Computed values

Calculations on the (100) facet of tetragonal TaSiAs in P4/nmm (slab thickness = 8.7 Å) with DFT (LDA) (remark: doubtful: it includes the strain energy of another functional's geometry) yield a surface energy of 2.30 J/m².
With DFT-HSE06, we obtain for the (001) surface of stishovite (SiO2) in P42/mnm (6.7 Å film) a calculated band gap of 4.34 eV. Measurements on bulk SiO2 (P42/mnm) find an optical gap of 8.75 eV (single crystal, 290 K, optical absorption threshold).
With PBE+D3(BJ), we obtain for Ta2Te3S in P3m1 a density of states within about 0.4 eV of the Fermi level of 0.578 states/eV per atom.
With PET-MAD-S 1.6+D3(BJ) (machine-learned potential), we obtain for the (110) facet of tetragonal AgInSe2 (slab thickness = 10.9 Å) a surface energy of 0.46 J/m².
With DFT-PBEsol, we obtain for the (11-20) facet of hexagonal MoIr in P-6m2 (slab thickness = 8.3 Å) a surface energy of 3.42 J/m².
With optB88-vdW, we obtain for the (11-20) facet of rhombohedral NiAl in R-3m (slab thickness = 8.2 Å) a work function of 4.51 eV. In the lab, NiAl (CsCl structure (B2), Pm-3m) shows a work function of 4.81 eV ((110) face, photoemission low-energy cutoff).
Calculations on the (110) facet of fcc Ti (slab thickness = 17.2 Å) with DFT-PBEsol yield a density of states within about 0.2 eV of the Fermi level of 1.635 states/eV per atom.
With PBE+D3(BJ), we obtain for Bi at the Te position (site 3 of 8) in monoclinic TiMo3Te8 in Pm (x_Bi = 12.5%) a density of states within about 0.4 eV of the Fermi level of 0.535 states/eV per atom.